compound & space group & system & measured & method & remark & result \\
\hline
K4Ga3BC4 & Imm2 & - & - & hybrid DFT (HSE06) & - & cell volume per atom 16 Å^3/atom \\
N1 S1 Y2 & R3m, #160 & - & - & DFT (LDA) & - & electronic DOS in a window of about ±0.2 eV centered on the Fermi energy 0.463 states/eV per atom; Fermi velocity averaged over the Fermi surface 3.671 10⁵ m/s \\
CuAl2-type Zr$_{2}$Ni & - & +2.25% uniaxial strain along [110] & unstrained Zr2Ni (I4/mcm): volume 18.47 Å³/atom (diffraction) & PET-OMat-S (machine-learned potential) & - & cell volume per atom 18 Å^3/atom \\
MgSnBi2 & I-42d & - & - & PET-OMat-S (machine-learned potential) & - & stiffness matrix element C44 14.10 GPa; VRH Poisson's ratio 0.358; longitudinal wave speed c$_{L}$ in a polycrystal 2.668 km s⁻¹; transverse elastic wave velocity in the polycrystal 1.254 km s⁻¹; Debye temperature from elastic constants 123.6 K \\
Ag3SbTe3 & R3c & - & - & hybrid DFT (HSE06) & - & heat of formation -0.1 eV atom⁻¹ \\
Ag2CdGeSe2Te2 & C2 & +1% uniaxial strain along [010] & - & DFT (r2SCAN) & - & E$_{strained}$ − E$_{unstrained}$ 0.223 meV atom⁻¹; uniaxial tensile stress (negative in compression) 0.249 GPa \\
CsIS2O & Cm & - & - & r2SCAN+D3(BJ)-ATM & - & cell volume per atom 29 Å^3/atom \\
Cs5 Cu1 O2 Te1 & P4/mmm, #123 & at 1.5 GPa & - & DFT (r2SCAN) & - & cell volume per atom 35 Å^3/atom \\
Heusler MnFe$_{2}$Ga & - & - & - & DFT (LDA) & not the ground state & total magnetic moment per atom 0.5 μ_B/atom \\
Bi2AsN & P4/mmm & on the lattice of Y2AsN & - & hybrid DFT (HSE06) & without LO-TO splitting & maximum zone-center phonon frequency (no LO-TO splitting) 176 cm-1 \\
In1 Rh2 Zn1 & Fm$\bar{3}$m, #225 & - & - & vdW-DF-cx & - & cell volume per atom 15 Å^3/atom \\
ScInN2 & R-3m & - & - & DFT (PBEsol) & - & minimum optical phonon frequency ω$_{min}$ at the Γ point (imaginary modes negative) 103.6 cm-1; direction-averaged optical dielectric constant 9.895; isotropically averaged linear thermal expansion coefficient (TEC) at 300 K 9.055 ppm/°C; linear thermal expansivity normal to the c-axis at 300 K 9.050 ppm/°C; c-axis coefficient of thermal expansion (CTE) at 300 K 9.064 ppm/°C; Grüneisen constant γ at 300 K 1.899 \\
Be2 Se4 Te1 Zn3 & R3m, #160 & - & - & SevenNet-0 (machine-learned potential) & - & bulk modulus B$_{0}$ 63 GPa \\
Be2 Hg4 Se5 Te1 & Cm, #8 & -4.5% biaxial strain in the (001) plane, other dimensions held & - & hybrid DFT (HSE06) & - & theoretical minimum direct energy gap 1.136 eV; E$_{strained}$ − E$_{unstrained}$ 47.10 meV atom⁻¹; half-trace of the in-plane stress tensor (compression negative) -7.184 GPa \\
Be2 Cd1 Se4 Zn1 & I$\bar{4}$, #82 & - & - & PET-OMat-S (machine-learned potential) & without LO-TO splitting & maximum zone-center phonon frequency (no LO-TO splitting) 492 cm-1 \\
Hf3RuZn2 & P4/mmm & - & - & DFT (r2SCAN) & - & resistivity ρ at 300 K 29 μΩ·cm \\